First-principles data

compound  symmetry  case  functional  remark  calculated direct band gap [eV]  experimental value
HfSiO₄ (010)  Cmmm  6.5 Å film  revPBE  -  2.121  -
tetragonal AgGaS₂ (110)  -  8.2 Å film  PBE0@PBE  -  3.461  bulk AgGaS2 (I-42d): band gap 2.73 eV
PbTe  -  (010) thin film, about 8 Å thick, with S for the outermost Te  WC  -  0.627  -
Y₃AlN₄ (112̄0)  R3̄m  5.0 Å film  GGA-PBE  -  0.256  -
ordered Mg₀.₅Zn₀.₅O (010)  Pmc2₁  16.8 Å film  GGA-PBEsol  -  1.635  Mg0.5Zn0.5O (alloy, P63mc): band gap 4.5 eV (film)
WSTe  P3̄m1  isolated sheet, 2 layers  DFT-LDA  -  1.621  -
GeSc₂Te₄  I4̄m2  -  GGA-PBEsol  doubtful: the gap is so narrow that the bands may be crossed or inverted  0.108  -
wurtzite BP  P63mc  (10-10) surface, 13.8 Å film  PBE+D4  -  1.533  BP (F-43m): smallest direct gap 4.25 eV (film, photo- and electroreflectance)
SnGeSi₄  Imm2  -  revPBE  -  0.370  -
ordered PbS₀.₄Se₀.₆ (110)  C2/m  16.4 Å film  DFT-LDA  -  0.863  -
TiO2  Pnma  (010) surface, 7.4 Å film  HSE06 hybrid DFT  -  5.008  bulk TiO2 (anatase, I41/amd): smallest direct gap 3.5 eV
monoclinic InGaO3  C2/m  (001) surface, 5.9 Å film  GGA-PBEsol  -  0.820  bulk InGaO3 (β-Ga2O3 type, C2/m): band gap 3.3 eV (approximate)
TiS₃  P2₁/m  isolated sheet, 2 layers  HSE06 hybrid DFT  -  1.121  bulk TiS3 (P21/m): band gap 1.3 eV
Cs₂O  R3̄m  -  PBE0@PBE  -  3.045  smallest direct gap 2.2 eV (powder, 4.2 K, optical absorption)
rhombohedral Bi₂Se₃  -  isolated sheet, 2 layers  r²SCAN+D3(BJ)  -  0.848  Bi2Se3 (tetradymite-type, 6 quintuple layers, R-3m): optical gap 0.5 eV (few layers, film, 6 layers, optical absorption)
ordered Ge₀.₂₅Si₀.₇₅  P3m1  -  GGA-PBEsol  -  0.555  -
rock-salt BaO  Fm-3m  (110) surface, 11.9 Å film  r²SCAN+D3(BJ)  -  2.183  bulk BaO (NaCl type, Fm-3m): smallest direct gap 3.98 eV (single crystal, 2 K, direct gap at X point)
Mg₂ZnO₃  -  (001) thin film, about 9 Å thick ({110} on the underlying cubic axes)  GGA-PBE  -  1.345  -
Ga₂S₃ (100)  Imm2  3.6 Å film  HSE06 hybrid DFT  -  3.861  bulk Ga2S3 (monoclinic, Cc): band gap 3.05 eV (single crystal, 300 K, thermoreflectance)
BeCdZnSe₃  P3m1  -  r2SCAN meta-GGA  -  1.642  -
2H-ZnS  -  -  HSE06@PBE  -  3.466  band gap 3.91 eV (2H, 2 K, gap at Gamma)
H2P2ZrO6  P-3m1  -  PBE+D3(BJ)  -  4.292  -
scheelite-type CaWO₄ (001)  -  11.5 Å film  HSE06@PBE  -  5.775  -
rhombohedral Sb₂Se₃  -  isolated sheet, 2 layers  DFT-LDA  -  0.322  bulk Sb2Se3 (phase not stated): smallest direct gap 1.17 eV (polycrystal, stoichiometric)
HgZnSSe  R3m  (11-20) surface, 16.3 Å film  HSE06 hybrid DFT  -  1.731  -
hexagonal GeO₂ (0001)  -  9.6 Å film  PBE+D3(BJ)  -  3.348  bulk GeO2 (hexagonal, quartz type, P3121): band gap 6.6 eV
SnZrF6  P2/c  -  PBE0@PBE  -  6.013  -
MoTe₄Br  P1̄  isolated sheet, 1 layer  DFT-LDA  -  1.146  -
SnCSi₆ (112̄0)  R3m  3.8 Å film  GGA-PBEsol  -  0.550  -
AlN  -  (110) thin film, about 11 Å thick  HSE06 hybrid DFT  -  4.007  -
Hf₂SnS₆  C2/m  isolated sheet, 1 layer  PW91  -  1.524  -
AsSbSTe₂  R3m  isolated sheet, 2 layers  PBE0@PBE  -  1.442  -